Calculated properties

InGaPAs (Pm), +3% biaxial strain in the (100) plane
functional: LDA
elastic strain energy: 18.95 meV atom⁻¹
⟨σ$_∥$⟩ (tension positive): 4.088 GPa

Ge1 O1 V2 (Cmmm)
functional: SCAN
electronic density of states near the Fermi level (within about 0.2 eV): 0.586 states/eV per atom
mean carrier speed at the Fermi energy: 3.377 10⁵ m/s

Ni1 Si1 (Pmmn), (001)-plane biaxial strain: +3.6%, cell clamped out of plane
functional: PBE
mean NN distance: 2.355 angstrom
smallest first-neighbour distance of nickel: 2.355 angstrom
maximum distance from Ni to its first-shell neighbors: 2.755 angstrom

B1 Ni6 Si2 (P$\bar{6}$2m)
functional: PBEsol
volume per atom: 10 Å³/atom
expt.: volume = 10.38 Å³/atom (diffraction)

15R-SiC (R3m), [0001], [11$\bar{2}$0] shear strain component = +2.25%
functional: PBEsol
average electron effective mass: 0.35 mₑ
expt.: unstrained SiC (15R, R3m): electron mass = 1 m_e

Cu3Au-type ZrIr$_3$
functional: r2SCAN
electronic density of states near the Fermi level (within about 0.2 eV): 0.640 states/eV per atom
mean carrier speed at the Fermi energy: 5.284 10⁵ m/s
Hill shear modulus: 164.5 GPa
isotropic Young's modulus in the Voigt–Reuss–Hill (VRH) scheme: 415.1 GPa
C$_{11}$: 440.2 GPa
C$_{12}$: 216.2 GPa

Pb1 S2 Sn1 (R$\bar{3}$m), (11$\bar{2}$0) biaxial strain, ε = +1%
functional: PBEsol
volume per atom: 25 Å³/atom

Ti2Co3Ag (R-3m)
functional: optB88-vdW
net magnetic moment μ: 0.3 Bohr magnetons per atom

ordered InTe$_{0.5}$Se$_{0.25}$S$_{0.25}$ (Cm)
functional: PBE+D3(BJ)
bulk modulus K: 25 GPa

Nb1 Se3 Te1 Ti1 (P3m1)
functional: LDA+SOC
electronic density of states near the Fermi level (within about 0.2 eV): 0.844 states/eV per atom

ordered In$_{0.25}$Ga$_{0.25}$Al$_{0.5}$N (P3m1), (11$\bar{2}$0) biaxial strain, ε = -1%
functional: PBE
average electron effective mass: 0.26 mₑ

In2 N7 Sc5 (C2/m)
functional: optB88-vdW
formation enthalpy: -1.5 eV per atom

Cd1 Cu1 S1 Se1 (P3m1), at 4 GPa
functional: PBEsol
electronic density of states near the Fermi level (within about 0.2 eV): 0.555 states/eV per atom
mean carrier speed at the Fermi energy: 3.883 10⁵ m/s

fcc Ir (Fm-3m)
functional: PW91
electronic density of states near the Fermi level (within about 0.2 eV): 0.965 states/eV per atom
mean carrier speed at the Fermi energy: 7.622 10⁵ m/s
Hill shear modulus: 215.5 GPa
isotropic Young's modulus in the Voigt–Reuss–Hill (VRH) scheme: 535.0 GPa
C$_{11}$: 574.8 GPa
C$_{12}$: 230.1 GPa
expt.: shear modulus = 208 GPa (293 K), Young's modulus = 530 GPa (fcc, approximate), C11 = 580 GPa (single crystal, 300 K), C12 = 242 GPa (fcc, 298 K)

As2 Ba1 O8 Pb2 (P1), (010) biaxial strain, ε = -2%
functional: PBEsol
maximum distance from Pb to its first-shell neighbors: 2.955 angstrom
out-of-plane strain normal to (010): 2.628 %

F2 H1 Sc1 (P4/mmm)
functional: PBE
unit-cell parameter a: 4.049 angstrom
c lattice constant: 3.919 angstrom
theoretical density: 2.169 g/cm3
mean NN distance: 1.992 angstrom

Mo6 S8 Sb1 (R$\bar{3}$), (0001) biaxial strain, ε = +1.5%
functional: PBEsol
electronic density of states near the Fermi level (within about 0.4 eV): 0.418 states/eV per atom
elastic strain energy: 3.636 meV atom⁻¹
⟨σ$_∥$⟩ (tension positive): 2.090 GPa

S1 Te1 W1, free-standing 2D crystal
functional: revPBE
remark: doubtful
ionization potential: 4.2 eV

Ir1 Si2 (Fm$\bar{3}$m), uniaxial strain ∥ [001]: +2.4%
functional: AM05
electronic density of states near the Fermi level (within about 0.2 eV): 0.339 states/eV per atom
mean carrier speed at the Fermi energy: 8.066 10⁵ m/s

Hf1 Mo1 N2 (P$\bar{6}$m2)
functional: PBE
volume per atom: 11 Å³/atom

ordered W$_{0.5}$Mo$_{0.5}$S$_2$ (R3m), (0001) biaxial strain, ε = +3%
functional: PET-OMat-S+D3(BJ) (machine-learned potential)
elastic strain energy: 25.43 meV atom⁻¹
⟨σ$_∥$⟩ (tension positive): 7.492 GPa

ordered AlP$_{0.25}$As$_{0.25}$Sb$_{0.5}$ (I$\bar{4}$)
functional: LDA
calculated lowest direct bandgap: 1.114 eV

Al1 B3 N4 (Imm2)
functional: PET-OMat-S+D3(BJ) (machine-learned potential)
volume per atom: 11 Å³/atom

Cd1 Pb1 Te2 (P3m1), at 0.5 GPa
functional: PET-OMAD-S+D3(BJ) (machine-learned potential)
volume per atom: 38 Å³/atom

half-Heusler NbCoSn, (001) biaxial strain, ε = +1.5%
functional: r2SCAN
volume per atom: 18 Å³/atom
expt.: unstrained NbCoSn (F-43m): volume = 17.53 Å³/atom (diffraction)

Li8 O6 Zr1 (R$\bar{3}$), at 9 GPa
functional: WC
directional harmonic mean hole mass ⟨1/m$_h$*⟩⁻¹: 1.259 mₑ

hcp Pd
functional: GFN1-xTB (tight binding)
volume per atom: 16 Å³/atom
expt.: Pd (Fm-3m): volume = 14.71 Å³/atom (diffraction)

Al2 La1 O6 Sc1 (R32)
functional: PBE
directional harmonic mean hole mass ⟨1/m$_h$*⟩⁻¹: 0.999 mₑ

Pb2SSe (R-3m), +3% uniaxial strain along [0001]
functional: PBE
elastic strain energy: 3.915 meV atom⁻¹
uniaxial stress (+ tensile, − compressive): 1.550 GPa

NbMo (Pm-3m)
functional: LDA
volume per atom: 16 Å³/atom

Heusler FeCo$_2$Ge
functional: LDA
mean carrier speed at the Fermi energy: 2.092 10⁵ m/s
maximum site-projected spin moment: 2.540 μB

TiO$_2$-II (Pbcn), (010) biaxial strain, ε = -1.2%
functional: RPBE
calculated energy gap: 2.7 eV
expt.: TiO2 (Pbcn): optical gap = 3.18 eV (nanostructure, roughly, taken as an indirect gap, at an unstated temperature, by EELS and diffuse reflectance, on a nanocrystalline powder)